With PBEsol, we obtain for KO3Cl phase II [R3m] a Voigt–Reuss–Hill shear modulus of 10.68 GPa, an E_Hill of 26.39 GPa, an elastic modulus C11 of 40.80 GPa, an elastic modulus C12 of 12.76 GPa and an elastic modulus C13 of 12.11 GPa. With PBEsol, we obtain for Al4 As1 Bi3 [P-4m2] a Voigt–Reuss–Hill shear modulus of 24.41 GPa, an E_Hill of 62.64 GPa, an elastic modulus C11 of 84.49 GPa, an elastic modulus C12 of 24.07 GPa, an elastic modulus C13 of 36.48 GPa and an elastic modulus C33 of 69.83 GPa. Calculations on zincblende CdSe with LDA yield a Voigt–Reuss–Hill shear modulus of 16.52 GPa, an E_Hill of 45.27 GPa, an elastic modulus C11 of 70.93 GPa, an elastic modulus C12 of 51.87 GPa, an elastic modulus C44 of 23.87 GPa and a frequency of the highest optical mode at Γ in the computed cell of 192.4 cm⁻¹. As measured, CdSe (F-43m) has a Young's modulus of 53 GPa (film, on GaSb (211)B substrate, nanoindentation). As measured, CdSe (P63mc) has a shear modulus of 15.3 GPa. Calculations on Mg3 S1 Te2 [I-4m2] with PET-MAD-S 1.6+D3(BJ) (machine-learned potential) yield a Voigt–Reuss–Hill shear modulus of 16.15 GPa, an E_Hill of 43.02 GPa, an elastic modulus C11 of 69.95 GPa, an elastic modulus C12 of 22.99 GPa, an elastic modulus C13 of 36.02 GPa and an elastic modulus C33 of 53.69 GPa. With MACE-MPA-0 (machine-learned potential), we obtain for Al1 N2 Ta1 [P3m1] a Voigt–Reuss–Hill shear modulus of 69.96 GPa, an E_Hill of 190.2 GPa, an elastic modulus C11 of 339.6 GPa, an elastic modulus C12 of 195.6 GPa, an elastic modulus C13 of 164.2 GPa and an elastic modulus C33 of 308.9 GPa. With PET-OMat-S (machine-learned potential), we obtain for WMoGe [R3m] a Voigt–Reuss–Hill shear modulus of 63.42 GPa, an E_Hill of 168.2 GPa, an elastic modulus C11 of 215.7 GPa, an elastic modulus C12 of 91.33 GPa, an elastic modulus C13 of 133.4 GPa and an elastic modulus C33 of 390.4 GPa. With PBEsol, we obtain for PbS [P63/mmc] a Voigt–Reuss–Hill shear modulus of 26.50 GPa, an E_Hill of 68.93 GPa, a ΔE relative to the B1 phase of 64.46 meV per atom, a VRH Poisson's ratio of 0.300, a polycrystalline longitudinal elastic wave velocity v_l of 3.485 km s⁻¹ and a polycrystalline shear wave velocity of 1.861 km s⁻¹. As measured, PbS (Fm-3m) has a shear modulus of 34.3 GPa (treated as isotropic solid), a Young's modulus of 68.95 GPa (polycrystal, resonant ultrasound spectroscopy), a Poisson's ratio of 0.28 (300 K, ultrasonic pulse-echo) and a longitudinal speed of sound of 3450 m/s (300 K, ultrasonic pulse-echo). As measured, PbS (NaCl type, Fm-3m) has a transverse speed of sound of 1910 m/s, or 1.91 km/s. With PET-OMAD-S (machine-learned potential), we obtain for I1 In1 [Cmcm] (at p = 4 GPa) a Voigt–Reuss–Hill shear modulus of 15.50 GPa, an E_Hill of 41.38 GPa, a VRH Poisson's ratio of 0.335, a polycrystalline longitudinal elastic wave velocity v_l of 3.055 km s⁻¹, a polycrystalline shear wave velocity of 1.524 km s⁻¹ and an elastic-constant Debye temperature T_D of 163.7 K. Calculations on hexagonal close-packed Mg with PET-OMAD-S (machine-learned potential) yield a Voigt–Reuss–Hill shear modulus of 19.65 GPa, an E_Hill of 49.76 GPa, an elastic modulus C11 of 62.87 GPa, an elastic modulus C12 of 25.17 GPa, an elastic modulus C13 of 18.91 GPa and an elastic modulus C33 of 67.66 GPa. Experimentally, Mg (P63/mmc) has a shear modulus of 17 GPa (hcp), a Young's modulus of 44 GPa (tensile), a C11 of 59 GPa (hexagonal, single crystal, 298 K, adiabatic), a C12 of 26.2 GPa (experimental value quoted from the AIP Handbook), a C13 of 20.8 GPa (hcp, single crystal, 298 K) and a C33 of 61.7 GPa (hcp, single crystal, 298 K). Calculations on C2 Si1 Ti1 [R3m] with PET-OMat-S (machine-learned potential) yield a Voigt–Reuss–Hill shear modulus of 66.56 GPa, an E_Hill of 176.9 GPa, an elastic modulus C11 of 315.5 GPa, an elastic modulus C12 of 99.16 GPa, an elastic modulus C13 of 92.90 GPa and an elastic modulus C33 of 347.7 GPa. Calculations on Ag1 Ir3 [Pm-3m] with PET-OMAD-S (machine-learned potential) yield a Voigt–Reuss–Hill shear modulus of 113.7 GPa, an E_Hill of 299.4 GPa, a frequency of the highest optical mode at Γ in the computed cell of 209.8 cm⁻¹, a mixing enthalpy (reference states: Ir and Ag, both in space group Fm-3m) of 465.8 meV per atom, a VRH Poisson's ratio of 0.317 and a polycrystalline longitudinal elastic wave velocity v_l of 4.674 km s⁻¹. With PBE, we obtain for γ-CuI [F-43m] a Voigt–Reuss–Hill shear modulus of 14.39 GPa, an E_Hill of 38.38 GPa, an elastic modulus C11 of 49.63 GPa, an elastic modulus C12 of 32.86 GPa, an elastic modulus C44 of 20.66 GPa and a VRH Poisson's ratio of 0.334. As measured, it has a C11 of 45.1 GPa (sphalerite), a C12 of 30.7 GPa (sphalerite) and a C44 of 18.2 GPa (sphalerite). With PET-OMAD-S (machine-learned potential), we obtain for Al3 P1 Sb2 [I-4m2] a Voigt–Reuss–Hill shear modulus of 31.33 GPa, an E_Hill of 80.08 GPa, an elastic modulus C11 of 109.7 GPa, an elastic modulus C12 of 26.82 GPa, an elastic modulus C13 of 45.15 GPa and an elastic modulus C33 of 87.92 GPa. Calculations on nitratine (NaNO3) with PBEsol yield a Voigt–Reuss–Hill shear modulus of 13.93 GPa, an E_Hill of 36.01 GPa, an elastic modulus C11 of 62.45 GPa, an elastic modulus C12 of 22.47 GPa and an elastic modulus C13 of 18.60 GPa. Experiment gives it a shear modulus of 12 GPa (nitratine, single crystal, 298 K, isotropic average), a C11 of 54.6 GPa (nitratine, single crystal, 298 K), a C12 of 18.9 GPa (nitratine, single crystal, 298 K) and a C13 of 19.3 GPa (nitratine, single crystal, 298 K). Calculations on Al5 Mo1 Ti2 [P4/mmm] with PET-OMAD-S (machine-learned potential) yield a Voigt–Reuss–Hill shear modulus of 67.15 GPa, an E_Hill of 170.2 GPa, an elastic modulus C11 of 170.8 GPa, an elastic modulus C12 of 112.0 GPa, an elastic modulus C13 of 85.93 GPa and an elastic modulus C33 of 185.9 GPa. Calculations on TiNbN2 [P-6m2] with PET-OMat-S (machine-learned potential) yield a Voigt–Reuss–Hill shear modulus of 186.6 GPa, an E_Hill of 458.2 GPa, an elastic modulus C11 of 529.1 GPa, an elastic modulus C12 of 151.5 GPa, an elastic modulus C13 of 121.0 GPa and an elastic modulus C33 of 695.4 GPa.